1. NaMnAs (space group P4/nmm), (110) in-plane biaxial strain of -2.4%: MACE-MPA-0+D3(BJ) (machine-learned potential) (remark: doubtful: it relaxed to a cell whose proportions differ from the given one's by over 8%) V/N 17.0 A^3/atom [expt.: unstrained NaMnAs (P4/nmm): volume = 20.87 Å³/atom (diffraction)]
2. Nb (space group Im-3m): PBE V/N 18.1 A^3/atom [expt.: volume = 18.07 Å³/atom (diffraction)]